Simulation summary

compound	space group	case	method	result	experiment
CsKNiF4	P4/mmm	-	PBE+U	net magnetic moment 0.00 μB/atom	-
cubic perovskite PbSnO3	Pm-3m	-	GW (G₀W₀@PBE)	theoretical smallest direct gap 3.776 eV	PbSnO3 (Fd-3m): band gap = 2.8 eV (powder, UV-vis diffuse reflectance)
ZnAs	Pbca	-	DFT-PBE	longest distance from As to its first shell of neighbours 2.711 Å	-
In2AlP3	P3m1	+2% (11-20) biaxial strain	HSE06@PBE	theoretical band gap 1.42 eV	-
orthorhombic NiGe	Pnma	+1% (010) biaxial strain	PET-OMAD-S (machine-learned potential)	volume 13.2 Å³/atom	unstrained NiGe (Pnma): volume = 13.40 Å³/atom (diffraction)
ZrSi3C2Ge2	P3m1	-	r2SCAN+rVV10	density 4.751 g/cm³; mean distance to the nearest neighbour 2.107 Å; lattice constant a 3.213 Å; lattice constant c 13.48 Å; mean distance from the Zr site to its first shell of neighbours 2.254 Å	-
ordered CdS0.5Se0.5	P3m1	-	DFT-PBEsol	volume 26.3 Å³/atom	-
TiNiSi2	P4/mmm	-	DFT (LDA)	density of states within about 0.2 eV of the Fermi level 0.462 states/eV per atom; mean Fermi velocity 4.380 10⁵ m/s	-